Computed values

PET-OMat-S (machine-learned potential) run on A15 Mo3Ga, +1.5% [001] uniaxial strain finished: volume = 15.4 A^3/atom [lab value: unstrained Mo3Ga (Pm-3n): volume = 15.06 Å³/atom (65 K, diffraction)]
SevenNet-0 (machine-learned potential) run on paraelectric lithium metaniobate [R-3c, rhombohedral], +0.5% equibiaxial strain in (0001) finished: volume = 11.2 A^3/atom [lab value: unstrained LiNbO3 (R-3c): volume = 10.29 Å³/atom (diffraction)]
PBEsol run on CuAu-ordered InGaSb2 [P-4m2] finished: volume = 31.5 A^3/atom
PET-OMat-S+D3(BJ) (machine-learned potential) run on InAl3As4 [Amm2] finished: volume = 24.1 A^3/atom